1. VFe6Co (I4/mmm): DFT (PBEsol) smallest principal value of the phonon-limited resistivity tensor at 300 K 14.47 uOhm cm, mean current spin polarization ⟨P⟩ (e-ph scattering only) 12 %, magnitude of the mean phonon-limited current spin polarization 12 %, largest phonon-limited transport spin polarisation along any direction 24 %
2. Sc4GeS3 (I4/mmm): r2SCAN meta-GGA smallest principal value of the phonon-limited resistivity tensor at 300 K 21.36 uOhm cm
3. Ni$_5$CoFe$_2$ (I4/mmm): DFT (PBEsol) smallest principal value of the phonon-limited resistivity tensor at 300 K 1.99 uOhm cm, mean current spin polarization ⟨P⟩ (e-ph scattering only) 92 %, magnitude of the mean phonon-limited current spin polarization 92 %, largest phonon-limited transport spin polarisation along any direction 93 %
4. Ca2N (R-3m), spin-orbit: if heavy: r2SCAN meta-GGA smallest principal value of the phonon-limited resistivity tensor at 300 K 6.66 uOhm cm, ρ$_{max}$/ρ$_{min}$ over crystal directions 21.10, ρ$_{ph}$(77 K) from Ziman's formula (r2SCAN, with any SOC correction) 0.86 uOhm cm, (1/ρ)(dρ/dT) of the phonon-limited resistivity at 300 K in r2SCAN with any SOC correction 0.411 % per K, electron Drude lifetime τ$_D$ at T = 300 K from r2SCAN, with spin–orbit correction if any 63.1 fs, r2SCAN plasma energy including any spin-orbit correction 2.82 eV
5. BaInO (Pmma), spin-orbit: if heavy: r2SCAN meta-GGA smallest principal value of the phonon-limited resistivity tensor at 300 K 24.86 uOhm cm, ρ$_{max}$/ρ$_{min}$ over crystal directions 180.20, ρ$_{ph}$(77 K) from Ziman's formula (r2SCAN, with any SOC correction) 8.97 uOhm cm, (1/ρ)(dρ/dT) of the phonon-limited resistivity at 300 K in r2SCAN with any SOC correction 0.344 % per K, electron Drude lifetime τ$_D$ at T = 300 K from r2SCAN, with spin–orbit correction if any 6.1 fs, r2SCAN plasma energy including any spin-orbit correction 4.42 eV
6. Sr2YN2 (R-3m): r2SCAN meta-GGA smallest principal value of the phonon-limited resistivity tensor at 300 K 3.99 uOhm cm
7. Mg$_{10}$N (C2/m): r2SCAN meta-GGA smallest principal value of the phonon-limited resistivity tensor at 300 K 8.89 uOhm cm
8. NiP$_2$ (Pnnm): DFT (PBEsol) smallest principal value of the phonon-limited resistivity tensor at 300 K 17.43 uOhm cm, ρ$_{max}$/ρ$_{min}$ over crystal directions 1.24, resistivity due to phonon scattering at 77 K, calculated with Ziman's formula 1.78 uOhm cm, phonon-limited (1/ρ)(dρ/dT) at T = 300 K 0.422 % per K, Drude relaxation time at 300 K 30.5 fs, Drude plasma frequency ω$_p$ from PBEsol 2.83 eV
9. GaNi$_8$Co$_4$Fe$_3$ (I4/mmm): DFT (PBEsol) smallest principal value of the phonon-limited resistivity tensor at 300 K 3.57 uOhm cm, mean current spin polarization ⟨P⟩ (e-ph scattering only) 95 %, magnitude of the mean phonon-limited current spin polarization 95 %, largest phonon-limited transport spin polarisation along any direction 96 %
10. In$_3$Ag$_2$CuMg$_8$ (P4/mmm), spin-orbit: if heavy: r2SCAN meta-GGA smallest principal value of the phonon-limited resistivity tensor at 300 K 6.45 uOhm cm, ρ$_{max}$/ρ$_{min}$ over crystal directions 2.28, ρ$_{ph}$(77 K) from Ziman's formula (r2SCAN, with any SOC correction) 1.49 uOhm cm, (1/ρ)(dρ/dT) of the phonon-limited resistivity at 300 K in r2SCAN with any SOC correction 0.353 % per K, electron Drude lifetime τ$_D$ at T = 300 K from r2SCAN, with spin–orbit correction if any 11.8 fs, r2SCAN plasma energy including any spin-orbit correction 7.23 eV
11. Zr$_2$Si$_3$ (Pmmn): r2SCAN meta-GGA smallest principal value of the phonon-limited resistivity tensor at 300 K 16.45 uOhm cm, ρ$_{max}$/ρ$_{min}$ over crystal directions 2.59, phonon-limited resistivity at 77 K from the Ziman formula (r2SCAN) 1.93 uOhm cm, temperature coefficient of the phonon-limited resistivity at 300 K in r2SCAN 0.404 % per K, Drude mean free time of electrons at 300 K from the r2SCAN functional 15.9 fs, plasma energy ħω_p (r2SCAN) 3.78 eV
12. ZrGe (Cmcm), spin-orbit: if heavy: r2SCAN meta-GGA smallest principal value of the phonon-limited resistivity tensor at 300 K 23.00 uOhm cm, ρ$_{max}$/ρ$_{min}$ over crystal directions 1.20, ρ$_{ph}$(77 K) from Ziman's formula (r2SCAN, with any SOC correction) 3.62 uOhm cm, (1/ρ)(dρ/dT) of the phonon-limited resistivity at 300 K in r2SCAN with any SOC correction 0.368 % per K, electron Drude lifetime τ$_D$ at T = 300 K from r2SCAN, with spin–orbit correction if any 16.7 fs, r2SCAN plasma energy including any spin-orbit correction 3.36 eV
13. Ti$_3$Sc$_2$B$_{10}$ (P6/mmm), spin-orbit: if heavy: r2SCAN meta-GGA smallest principal value of the phonon-limited resistivity tensor at 300 K 10.00 uOhm cm, ρ$_{max}$/ρ$_{min}$ over crystal directions 1.34, ρ$_{ph}$(77 K) from Ziman's formula (r2SCAN, with any SOC correction) 0.26 uOhm cm, (1/ρ)(dρ/dT) of the phonon-limited resistivity at 300 K in r2SCAN with any SOC correction 0.556 % per K, electron Drude lifetime τ$_D$ at T = 300 K from r2SCAN, with spin–orbit correction if any 27.5 fs, r2SCAN plasma energy including any spin-orbit correction 4.04 eV
14. Ag$_6$Ca (I4/mmm): DFT (PBEsol) smallest principal value of the phonon-limited resistivity tensor at 300 K 5.21 uOhm cm, ρ$_{max}$/ρ$_{min}$ over crystal directions 1.39, resistivity due to phonon scattering at 77 K, calculated with Ziman's formula 1.16 uOhm cm, phonon-limited (1/ρ)(dρ/dT) at T = 300 K 0.346 % per K, Drude relaxation time at 300 K 21.2 fs, Drude plasma frequency ω$_p$ from PBEsol 6.33 eV
15. Co$_7$Hf (P4/mmm): DFT (PBEsol) smallest principal value of the phonon-limited resistivity tensor at 300 K 11.18 uOhm cm, mean current spin polarization ⟨P⟩ (e-ph scattering only) 77 %, magnitude of the mean phonon-limited current spin polarization 77 %, largest phonon-limited transport spin polarisation along any direction 79 %
16. ZnPtSc (Cmcm): DFT (PBEsol) smallest principal value of the phonon-limited resistivity tensor at 300 K 9.17 uOhm cm, ρ$_{max}$/ρ$_{min}$ over crystal directions 2.40, resistivity due to phonon scattering at 77 K, calculated with Ziman's formula 2.40 uOhm cm, phonon-limited (1/ρ)(dρ/dT) at T = 300 K 0.359 % per K, Drude relaxation time at 300 K 14.1 fs, Drude plasma frequency ω$_p$ from PBEsol 4.93 eV
17. Mn$_3$Si (Pm$\bar{3}$m): DFT (PBEsol) smallest principal value of the phonon-limited resistivity tensor at 300 K 45.61 uOhm cm, mean current spin polarization ⟨P⟩ (e-ph scattering only) -3 %, magnitude of the mean phonon-limited current spin polarization 3 %, largest phonon-limited transport spin polarisation along any direction 73 %
18. RhY$_3$O (Pnma): DFT (PBEsol) smallest principal value of the phonon-limited resistivity tensor at 300 K 160.06 uOhm cm, ρ$_{max}$/ρ$_{min}$ over crystal directions 1.18, resistivity due to phonon scattering at 77 K, calculated with Ziman's formula 32.91 uOhm cm, phonon-limited (1/ρ)(dρ/dT) at T = 300 K 0.354 % per K, Drude relaxation time at 300 K 7.2 fs, Drude plasma frequency ω$_p$ from PBEsol 1.96 eV
19. ZrN (P63/mmc): r2SCAN meta-GGA smallest principal value of the phonon-limited resistivity tensor at 300 K 9.24 uOhm cm, ρ$_{max}$/ρ$_{min}$ over crystal directions 3.76, phonon-limited resistivity at 77 K from the Ziman formula (r2SCAN) 1.31 uOhm cm, temperature coefficient of the phonon-limited resistivity at 300 K in r2SCAN 0.445 % per K, Drude mean free time of electrons at 300 K from the r2SCAN functional 10.3 fs, plasma energy ħω_p (r2SCAN) 5.12 eV; vs lab value: ZrN (Fm-3m): plasma energy = 7.66 eV (film, 295 K, Drude-Lorentz fit to published optical spectra)
20. Ca$_2$Na$_5$N (R$\bar{3}$m): DFT (PBEsol) smallest principal value of the phonon-limited resistivity tensor at 300 K 4.02 uOhm cm, ρ$_{max}$/ρ$_{min}$ over crystal directions 22.06, resistivity due to phonon scattering at 77 K, calculated with Ziman's formula 1.06 uOhm cm, phonon-limited (1/ρ)(dρ/dT) at T = 300 K 0.358 % per K, Drude relaxation time at 300 K 41.0 fs, Drude plasma frequency ω$_p$ from PBEsol 4.50 eV
21. AlGaDy (P6$_3$/mmc): r2SCAN meta-GGA smallest principal value of the phonon-limited resistivity tensor at 300 K 23.83 uOhm cm, ρ$_{max}$/ρ$_{min}$ over crystal directions 1.14, phonon-limited resistivity at 77 K from the Ziman formula (r2SCAN) 4.83 uOhm cm, temperature coefficient of the phonon-limited resistivity at 300 K in r2SCAN 0.353 % per K, Drude mean free time of electrons at 300 K from the r2SCAN functional 8.2 fs, plasma energy ħω_p (r2SCAN) 4.89 eV
22. GaRh$_5$Ti$_2$ (Pbam): r2SCAN meta-GGA smallest principal value of the phonon-limited resistivity tensor at 300 K 37.72 uOhm cm
23. Co$_2$YSi$_2$ (P4/nmm): r2SCAN meta-GGA smallest principal value of the phonon-limited resistivity tensor at 300 K 41.10 uOhm cm
24. Zr$_2$Sc$_3$N$_5$ (C2/m): DFT (PBEsol) smallest principal value of the phonon-limited resistivity tensor at 300 K 10.78 uOhm cm, ρ$_{max}$/ρ$_{min}$ over crystal directions 1.07, resistivity due to phonon scattering at 77 K, calculated with Ziman's formula 0.45 uOhm cm, phonon-limited (1/ρ)(dρ/dT) at T = 300 K 0.505 % per K, Drude relaxation time at 300 K 12.7 fs, Drude plasma frequency ω$_p$ from PBEsol 5.86 eV